compound	symmetry	theory	volume [Å³ per atom]	experimental value
Ba2YBiO6	C2/m	r2SCAN	16	Ba2YBiO6 (Fm-3m): volume 15.73 Å³/atom (diffraction)
Ba3V4S13	C2/c	r2SCAN+rVV10	26	-
KTi2Br6	C2/m	r2SCAN+U+rVV10	32	-
SrMg12	I4/mmm	r2SCAN	25	-
Co3Sn5Ge	C2/m	r2SCAN	21	-
YGaAl2	Cmcm	r2SCAN	21	-
Fe3NiRh4	Pmmm	r2SCAN	13	-
TaCoRu2	P4/mmm	r2SCAN	14	-
KHgCl3	C2/m	r2SCAN+rVV10	28	-
Sr2PtRuO6	C2/m	r2SCAN	14	-
W3MoTe6Se2	P3m1	r2SCAN+rVV10	24	-
BaZn2AlGe	I4mm	r2SCAN	22	-
KAu2F7	C2/c	r2SCAN	17	-
Cs2K2OBr2	I4/mmm	r2SCAN+rVV10	35	-
EuSbBS4	Pnma	r2SCAN	23	-
In3SnBi2	C2/c	r2SCAN+rVV10	29	-
LiAgNiF4	Imma	r2SCAN+U	13	-
Ca4CuZn3	Pmm2	r2SCAN	26	-
Rb2SrNpO4	P2/m	r2SCAN	19	-
HfTiAs2Te2	Imm2	r2SCAN	21	-
Y3Cu2In4	C2/m	r2SCAN	23	-
K3ZnF6	P-1	r2SCAN	16	-
CdNiRhF6	P-31c	r2SCAN+U	13	-
LaPdAuAl2	P4/nmm	r2SCAN	20	-